First-principles data

| Formula | Symmetry | System | Functional | Remark | Volume [Å³ per atom] | lab value |
|---|---|---|---|---|---|---|
| AuZr2Sc2 | I4/mmm, #139 | - | r2SCAN | - | 21.9 | - |
| Cu3Au-type Ir3V | - | - | optB88-vdW | - | 14.1 | volume = 13.83 Å³/atom (diffraction) |
| Mg2SnGeO6 | R3 | - | r2SCAN | - | 10.5 | - |
| KScSe2 | R3m, #160 | - | HSE06 | - | 28.7 | - |
| ThSrI6 | R-3, #148 | - | r²SCAN0 | - | 47.3 | - |
| Cs2SeI4 | I4/mmm, #139 | -1.2% biaxial strain in the (001) plane | WC | - | 49.1 | - |
| SnGe3 | P3m1, #156 | -3% uniaxial strain along [11-20] | LDA | - | 24.6 | - |
| Co3Si | Pm-3m | - | PBEsol | - | 10.1 | - |
| GaAlZn2Y | F222, #22 | - | OFR2 | - | 17.6 | - |
| AuFePd2 | P4/mmm, #123 | - | EAM (force field) | - | 14.5 | - |
| V2NbTaO10 | Amm2, #38 | - | HSE06 | - | 15.3 | - |
| FeK2GeTe4 | I-42m, #121 | - | PET-OMat-S (machine-learned potential) | - | 34.0 | - |
| AuAg5Hf6 | Cmm2, #35 | - | r²SCAN+rVV10 | - | 19.0 | - |
| IrRuCaSi2 | I-4m2, #119 | - | PBEsol | - | 16.5 | - |
| ZnCuNb | Cmcm, #63 | - | PBEsol | - | 14.2 | - |
| NbAs | I4_1md, #109 | - | rev-vdW-DF2 | - | 17.8 | volume = 17.39 Å³/atom (diffraction) |
| B4N2PAs | R3m, #160 | - | GFN1-xTB (tight binding) | - | 9.3 | - |
| InNaSTe | Cc, #9 | - | BEEF-vdW | - | 33.2 | - |
| SnS2 | R-3m, #166 | - | LDA | - | 21.5 | - |
| CaBr2 | Fm-3m, #225 | - | PBEsol+D3(BJ) | - | 28.2 | CaBr2 (Pnnm): volume = 32.74 Å³/atom (diffraction) |
| InNaLi2Cl6 | R3, #146 | - | PBEsol | - | 21.7 | - |
| MgSc2Si2 | P4/mbm, #127 | - | LDA | - | 17.6 | - |
| TlAuScLi | F-43m, #216 | - | PBEsol | - | 18.0 | - |
| Cu3YP | P4mm, #99 | - | rSCAN | - | 15.2 | - |
| Ca2SnBi | P4/mmm | - | HSE06 | - | 29.6 | - |
| Ga4SnBi2Se | I-42m | - | HSE06 | - | 29.6 | - |
| TiZrSe4 | P2/m, #10 | +1.5% biaxial strain in the (100) plane | r²SCAN+D3(BJ) | - | 24.2 | unstrained TiZrSe4 (P2/m): volume = 23.13 Å³/atom (diffraction) |
| Pb2SnSe2Te | P-3m1 | +4.5% biaxial strain in the (10-10) plane | HISS | - | 31.7 | - |
| SnIn2Te5 | P1, #1 | - | HSE06 | - | 41.0 | - |
| CrGe | P2_13, #198 | +1% biaxial strain in the (001) plane | HISS | doubtful | 17.0 | - |
| Ti2WTaC4 | P3m1, #156 | - | PET-OMat-S (machine-learned potential) | - | 10.9 | - |
| Al2Zn4In | C2/m, #12 | - | PBEsol | - | 16.7 | - |